Calculations on hexagonal La2O3 with r²SCAN+D3(BJ) yield an atomic volume of 16.3 Å^3/atom. Measurements on La2O3 (Ia-3) find a volume of 18.62 Å³/atom (diffraction). Calculations on B6PN5 (P31m) with DFT (PBEsol) yield an atomic volume of 6.8 Å^3/atom. With DFT-LDA, we obtain for Ag2ClBr (R-3m) a VRH shear modulus G of 10.62 GPa, a VRH-averaged elastic modulus E of 30.25 GPa, an elastic modulus C11 of 81.01 GPa, an elastic modulus C12 of 57.52 GPa and an elastic modulus C13 of 61.54 GPa. With DFT (PBE), we obtain for CdZnO2 (P3m1) (+0.5% biaxial strain in the (0001) plane) an atomic volume of 14.7 Å^3/atom.